- AlSr₃O₄F (I4/mcm): DFT-PBEsol (remark: without LO-TO splitting) ω_max(Γ) 732 cm-1
- Co₃TiB (Pm3̄m), on the lattice of ZrCo3B: DFT-r2SCAN (remark: doubtful) density of electronic states g(E) within roughly 0.2 eV on either side of the Fermi level 0.569 states/eV per atom, spin polarization near the Fermi level 29.04 %, highest spin magnetic moment among all atomic sites 1.296 μB
- Ba2OTe (P4/nmm): DFT (LDA) atomic volume 30.3 A^3/atom; vs experiment: volume = 31.49 Å³/atom (200 K, diffraction)
- GaAuMgSr (R3m): DFT-HSE06 density of electronic states g(E) within roughly 0.2 eV on either side of the Fermi level 0.487 states/eV per atom
- ordered LaP₀.₅Sb₀.₅ (P4/mmm): LDA+U density of electronic states g(E) within roughly 0.2 eV on either side of the Fermi level 0.123 states/eV per atom
- VZn₂AcN₄ (I4̄2m), +2% uniaxial strain along [001]: DFT-r2SCAN mean lateral strain ε_lat -0.585 %
- Nb3Cr (P4/mmm): HISS atomic volume 16.3 A^3/atom
- HfZr4TiSn2 (C2/m): PET-OMat-S (machine-learned potential) speed of sound (shear waves, polycrystal) 1.911 km s⁻¹, Debye temperature (elastic) 230.0 K